Q: What does r²SCAN+rVV10 give for AgI (P63mc)?
A: The V/N is 31.8 Å³/atom.
As measured, AgI (P6mm) has a volume of 34.45 Å³/atom (diffraction).

Q: What does r2SCAN give for orthorhombic DyPtGe (Pnma, orthorhombic)?
A: The ΔEf is -1.25 eV per atom.

Task: estimate the r²SCAN+rVV10 result for monoclinic CsTl₃(TeO₃)₂ (P2₁, monoclinic).
Answer: pressure coefficient of the mean refractive index 63.00 10⁻³ per GPa, largest stress-optical coefficient 35.9 per TPa, largest longitudinal-mode acousto-optic figure of merit 196.8 10⁻¹⁵ s³/kg and max. Brillouin FOM (n⁷p²/ρv) 832.4 10⁻⁹ m² s/kg

Task: estimate the r²SCAN+rVV10 result for orthorhombic Zr₂Pt₃AgSb₃ (Imm2, orthorhombic).
Answer: total magnetic moment per atom 0.00 μB/atom